compound	symmetry	case	functional	remark	result	measured
Ca3MoO6	R-3	-	G0W0 from r²SCAN	-	calculated G0W0 band gap to which the spectrum is shifted 4.57 eV; calculated G₀W₀ quasiparticle band gap 4.57 eV	-
YPd5As	P4/mmm	(113) slab	r²SCAN	-	E_surf 1.4 J/m2	-
Bi2MgSnO6	R3	-	r²SCANh	-	static εr 30	-
Sr3Ga2P4	C2/c	-	r²SCAN	-	bulk modulus B0 54 GPa	-
MnIr5	P2/m	-	r²SCAN+rVV10	-	magnetic moment 0.0 μ_B/atom	-
Ta2Mo2C3	C2/m	(001) slab	r²SCAN	-	WF 3.9 eV	-
ZrSi2-type TiGe2	-	no spin	r²SCAN	-	cell volume per atom 16 Å3/atom	TiGe2 (Fddd): volume = 15.97 Å³/atom (diffraction)
Zr4N3	C2/m	(101) surface	r²SCAN	-	WF 3.0 eV	-
Pt5HgP	P4/mmm	-	r²SCAN	-	cell volume per atom 16 Å3/atom	-
Li2MnF6	P4_2/mnm	-	Boltzmann equation in r²SCAN+U	without scattering by spins	ratio of κph along the most conductive direction to that along the least conductive (300 K, Boltzmann equation, r²SCAN+U) 1.28; lattice thermal conductivity along the least conductive direction at 300 K (BTE, r2SCAN+U) 2.91 W m⁻¹ K⁻¹; average lattice thermal conductivity at 300 K (r2SCAN+U) 3.40 W m⁻¹ K⁻¹	-
Ti3B4	Immm	-	linear response in r²SCAN	-	total EPC strength 0.22	-
La3RuIn	Cmcm	-	r²SCAN	-	ΔHf -0.4 eV/atom	-
Sc5Al4	P63/mcm	-	GGA-PBEsol	-	ρ 3.09 g cm⁻³; formation energy with respect to competing phases 47 meV atom⁻¹; D(EF) 1.01 per eV per atom	-
AlSiCN	Pmn2_1	temperature: 600, bands: hse06, carriers: holes, doping: 19	AMSET without the carriers' screening of phonons (r²SCAN's bands fitted to HSE06's, with spin-orbit coupling)	-	μp at 600 K from AMSET 38 cm2/V·s; hole mobility μh at 600 K along the second-highest-mobility axis (AMSET) 24 cm2/V·s; Fröhlich scattering fraction for holes in the impurity-free crystal at 600 K 85 %; polar optical phonon scattering rate of holes in the pure crystal at 600 K 56.1 per ps; μp from AMSET at 600 K and 10¹⁹ holes/cm³ 21 cm2/V·s; σ (p = 10¹⁹ cm⁻³, 600 K, AMSET) 34 S/cm	-
Zr2AlC MAX phase	P6_3/mmc	-	r²SCAN	-	electron–phonon coupling constant times mean square phonon energy (r2SCAN, including any spin–orbit correction) 238 meV²; α²F-weighted log-average phonon energy from r2SCAN, including any correction for SOC 18.9 meV	-
Cd2Zn	Fm-3m	-	r²SCAN, harmonic	-	min. optical phonon freq. at Γ (DFT-r2SCAN, neg. if imag.) 97 cm^-1; maximum Γ-point phonon frequency ω_max (r²SCAN, no non-analytic term correction) 149 cm^-1; lowest r2SCAN vibrational frequency among modes that double the unit cell (negative for an imaginary mode) 37 cm^-1; r2SCAN most negative phonon frequency (0 if no imaginary modes) 0 cm^-1; ω_max (r2SCAN) 167 cm^-1; average phonon frequency ⟨ω⟩ calculated with r2SCAN 98 cm^-1	-
H-phase Ti2CS	-	-	r²SCAN	-	ρ 4.66 g cm⁻³; formation energy with respect to competing phases -56 meV atom⁻¹; E_coh 6.40 eV/atom; D(EF) 0.24 per eV per atom	density = 4.6 g/cm³ (211 MAX phase)
BaRuO4	I4_1/a	-	Boltzmann equation in r²SCAN	-	wave-like tunneling fraction of the lattice thermal conductivity at 300 K from the Boltzmann transport equation with r2SCAN 22.03 %; r2SCAN average phonon linewidth-to-frequency ratio at 300 K 5.3 %	-
Ag6MnTaSe8	F-43m	-	r²SCAN	-	r2SCAN BTE mean free path Λ50 at 50% thermal conductivity accumulation at 300 K 35.6 nm; r2SCAN BTE 4ph share of heat-carrying phonon scattering at T = 300 K 34.5 %	-
Al2Si2O7	C2/c	-	r²SCAN	-	proportion of the positive part of the thermal expansion coefficient α at 300 K cancelled by phonons with Grüneisen parameter γ < 0, from the r2SCAN functional 16 %; r2SCAN full-QHA average linear CTE at 300 K 2.1 ppm/K	-
Li2AuZn	F-43m	-	r²SCAN, intrinsic part, bands filled at 300 K	-	SHC for spin along the spin-current direction (r2SCAN) 0 ħ/e S/cm; σSH (r2SCAN) 451 ħ/e S/cm	-
Rb2Sc4O7	P-31m	-	r²SCAN	-	bulk modulus B0 108 GPa	-
LuAsO4	I41/amd	gap: HSE06, wavelength: 355, thickness: 500	r²SCAN with independent particles and HSE06's gap, at long wavelengths	-	static refractive index in the independent-particle approximation 1.82; independent-particle birefringence Δn in the long-wavelength limit 0.093	-
Y2SeS2	Immm	-	vdW-DF-cx	-	ΔHf -2.1 eV/atom	-